| crystal | symmetry | experimental value | functional | remark | calculated energy band gap [eV] |
|---|---|---|---|---|---|
| Li8ZrW6N12 | C2/m | - | DFT-HSE06 | - | 1.21 |
| rhombohedral V3N2 | No. 167 | - | DFT-r2SCAN | - | 0.00 |
| rhombohedral MgNiO2 | No. 166 | - | r²SCANh | - | 4.58 |
| rhombohedral platinum diselenide (PtSe2) | No. 166 | PtSe2 (1T, P-3m1): band gap 0.62 eV (film, bilayer, scanning tunneling spectroscopy) | an optimally tuned hybrid with spin-orbit coupling | - | 1.19 |
| triclinic Lu2Zn5Hf5F36 | No. 2 | - | PBE0 | - | 8.23 |
| rhombohedral HoOs3IrP12 | No. 148 | - | DFT-r2SCAN | 4f levels left out | 0.00 |
| MgPa2O6 | C2/c | - | DFT-HSE06 | - | 4.85 |
| tetragonal lanthanum(III) tungstate (La2W3O12) | No. 113 | - | r²SCAN0 | - | 7.09 |
| ζ-Ta4C3 | - | - | DFT-r2SCAN | - | 0.00 |
| orthorhombic zinc diiodide (ZnI2) | No. 72 | ZnI2 (I41/acd): band gap 4.75 eV | HSE06+D3 | - | 3.46 |
| Heusler Rh2MnSn | Fm-3m | - | DFT-r2SCAN | - | 0.00 |
| SrAg2GeS4 | I-42m | band gap 1.73 eV (tetragonal Ag2BaGeS4 type, powder, diffuse reflectance) | DFT-r2SCAN | - | 0.77 |
| pyrochlore Bi2Rh2O7 | - | - | SCAN | - | 0.00 |
| trigonal potassium pentavanadate (K3V5O14) | No. 157 | - | DD-RSH-CAM | - | 5.18 |
| tetragonal BaMn2Ge2 | No. 139 | - | DFT-r2SCAN | - | 0.00 |
| orthorhombic TaTe5 | No. 63 | - | vdW-DF-cx | - | 0.00 |
| Ba4Ca2Sn9O24 | C2/m | - | DFT-HSE06 | - | 3.92 |
| tetragonal PdAl2Te4 | No. 87 | - | HSE06+D3 | - | 1.62 |
| CuSiBO4 | I-4 | - | r²SCAN+U | - | 2.77 |
| TlSe-type thallium indium disulfide | No. 140 | TlInS2 (C2/c): band gap 2.2 eV (indirect) | DFT-HSE06 | - | 1.49 |
| rhombohedral CaCrTi(PO4)3 | No. 161 | - | r²SCAN+U | - | 2.58 |
| trigonal BeGaNS | No. 156 | - | DD-r²SCANH with spin-orbit coupling | - | 2.11 |
| Tl2CoMnO6 | R3 | - | r²SCAN+U | - | 0.74 |
| Ca2Bi | I4/mmm | - | DFT-HSE06 | - | 0.46 |